Within an optimally tuned hybrid with spin-orbit coupling, Mo1 S1 Se1 [P3m1, no. 156] is found to have a calculated electronic band gap of 0.8 eV. In experiments on Mo1 S1 Se1 (Janus 1H monolayer, P3m1), the optical gap is 1.75 eV (monolayer, 77 K, photoluminescence).
Ag1 O3 W1 [Pm-3m, no. 221] was studied in DFT-r2SCAN, where its calculated electronic band gap equals 0.0 eV.
Within DFT-r2SCAN, Au7 Cu11 Si2 [C2, no. 5] is found to have a calculated electronic band gap of 0.0 eV.
Within DFT-HSE06, Ge [P6122, no. 178] is found to have a calculated electronic band gap of 1.7 eV.
Within DFT-HSE06, Li6 Mg1 Te4 [Fd-3m, no. 227] is found to have a calculated electronic band gap of 3.3 eV.
Y2AlVO6 [P21/c] was studied in DFT-HSE06, where its calculated electronic band gap equals 2.9 eV.
Within DFT-HSE06, delta-SrSiO3 is found to have a calculated electronic band gap of 6.2 eV.
BaMgH3Cl [Pnma] was studied in r2SCAN0, where its calculated electronic band gap equals 5.1 eV.